AlBr3, isolated sheet by HSEsol -> E_vac − E_CBM 2.59 eV
SnHf2O6 in C222, orthorhombic by HSE06@PBE -> calculated energy band gap 5.39 eV
CdAl2SnO6 in P-3m1, trigonal, +1.5% (0001) biaxial strain by PBE0 -> calculated energy band gap 1.02 eV
Sb8Te3Se9 in Pm, monoclinic, -0.5% [010] uniaxial strain by DFT-HSE06 -> calculated energy band gap 0.87 eV
cubic CsPbF3, +2% (001) biaxial strain by DFT-PBE -> ρ 5.450 g/cc, average nearest-neighbor distance 2.665 Å, shortest F–neighbor distance in the first coordination shell 2.426 Å, maximum first-shell F–neighbour separation r_max 2.497 Å, lattice strain Δd/d0 of the (001) planes -0.890 % [expt.: unstrained CsPbF3 (Pm-3m): density = 6 g/cm³]
TaNbO5 in Pm, monoclinic, +2.4% equibiaxial strain in (001), other strain components zero by DFT-PBEsol -> average nearest-neighbor distance 1.955 Å, shortest Ta–neighbor distance in the first coordination shell 1.947 Å, maximum first-shell Ta–neighbour separation r_max 2.152 Å
MgHgSeTe in Pmm2, orthorhombic by DFT (LDA) (remark: without LO-TO splitting) -> highest optical phonon frequency at Γ 285 cm⁻¹
Pb2ZrTiO6 in Fm-3m, cubic by DFT-r2SCAN -> calculated minimum direct band gap 2.911 eV
Nb2ReS6, isolated sheet by DFT-PBEsol -> WF 5.73 eV
ZnNi2O4 in Fd-3m, cubic, +3.6% (111) biaxial strain by DFT-PBE (remark: doubtful: the average over energy may be far from the value at the Fermi level itself, and can even change the other way) -> spin polarisation of the electronic states near the Fermi level 85.76 %
HfSSe, isolated sheet, uniaxial strain εxx = +0.8%, x ∥ shortest lattice vector by DFT-PBE -> calculated minimum direct band gap 0.812 eV
Ni4AgCuSn2 in P4/mmm, tetragonal, +1% [100] uniaxial strain by DFT-PBEsol -> density of states within about 0.2 eV of the Fermi energy 0.553 states/eV per atom, energy difference ΔE with respect to the unstrained lattice 0.017 meV per atom, σ_uniaxial (tensile > 0) -0.028 GPa
FePd2PtNi4 in P4mm, tetragonal by MACE-MPA-0 (machine-learned potential) -> lowest ω_opt(Γ) (< 0 if imaginary) 100.9 cm⁻¹
SnGeSi6O16 in C2, monoclinic, +2% equibiaxial strain in (010), other strain components zero by PET-OMat-S (machine-learned potential) -> energy difference ΔE with respect to the unstrained lattice 1.640 meV per atom, average in-plane stress (σxx + σyy)/2 (tensile > 0) 0.786 GPa
Bi2TeSe in P3m1, trigonal, +0.5% [11-20] uniaxial strain by PBE+D3(BJ) -> unit cell dimension a 4.323 Å, cell length c 23.07 Å, ρ 8.310 g/cc, average nearest-neighbor distance 3.015 Å, shortest Bi–neighbor distance in the first coordination shell 2.895 Å, maximum first-shell Bi–neighbour separation r_max 3.366 Å
NaSn2As2 in R-3m, rhombohedral, +2.4% [1-100] uniaxial strain by DFT-PBEsol -> cell length c 27.43 Å, ρ 5.318 g/cc, average nearest-neighbor distance 2.763 Å, shortest Na–neighbor distance in the first coordination shell 3.072 Å, maximum first-shell Na–neighbour separation r_max 3.101 Å, mean lateral strain ε_lat -0.690 % [expt.: unstrained NaSn2As2 (R-3m): a = 4.006, c = 27.581 Å (diffraction)]
Ge2BiSbTe5 in Cm, monoclinic by DFT-r2SCAN -> shortest Ge–neighbor distance in the first coordination shell 2.736 Å, maximum first-shell Ge–neighbour separation r_max 3.441 Å
Nb3Si in P4_2/n, tetragonal, at the lattice parameters of Zr3Si by DFT-r2SCAN -> average nearest-neighbor distance 2.751 Å, mean first-shell distance ⟨R⟩ for the Nb site 3.152 Å
GeSiP2O in Cc, monoclinic by DFT-PBEsol -> εs 12.2
SrSc2TiO6 in R32, rhombohedral by BLYP -> formation enthalpy -3.36 eV atom⁻¹
rock-salt LaS in Fm-3m, cubic by DFT (LDA) -> density of states within about 0.2 eV of the Fermi energy 0.556 states/eV per atom, mean Fermi speed 7.100 10⁵ m/s
PdAuSn8 in C222, orthorhombic by TPSS (remark: doubtful: it includes the strain energy of another functional's geometry) -> formation enthalpy -0.21 eV atom⁻¹
YSc2N3 in Cmcm, orthorhombic by PET-OMat-S (machine-learned potential) -> shear modulus (VRH average) 65.63 GPa, Young's modulus (Voigt–Reuss–Hill average) 171.3 GPa
AgCuPdBi in F-43m by PET-MAD-S 1.6 (machine-learned potential) -> formation enthalpy 0.12 eV atom⁻¹